Task: estimate the PBEsol+U result for CuCrS2 (copper chromium disulfide) [R3m] (biaxially strained by +3% in the (0001) plane, cell otherwise fixed).
Answer: net moment 0.75 μB/atom

Task: estimate the HSE03 result for SnCr3O8 [C2/m] (at 9 GPa).
Answer: net moment 0.50 μB/atom

Q: What does PW91 give for B20 manganese monosilicide (ε_[111] = +1.6%, uniaxial)?
A: The net moment is 0.48 μB/atom.
Measurements on unstrained MnSi (cubic B20, P213) find a saturation moment per atom of 0.2 μB (single crystal, SQUID magnetometry).

Q: What does DFT-PBEsol give for rutile vanadium dioxide (under uniaxial strain of -1.5% in the [001] direction, other dimensions fixed)?
A: The net moment is 0.32 μB/atom.

Task: estimate the LAK result for Co6WTa [P4/mmm] (ε_[110] = -3.6%, uniaxial) (remark: doubtful).
Answer: net moment 0.35 μB/atom

Q: What does r2SCAN+rVV10 give for WVS2Se2 [P3m1] (lattice fixed to that of TaWS2Se2)?
A: The net moment is 0.16 μB/atom.

Q: What does DFT-PBE give for PdMn4Be8 [I4/mmm]?
A: The net moment is 0.00 μB/atom.

Task: estimate the RPBE result for InCoAu [P63/mmc].
Answer: net moment 0.28 μB/atom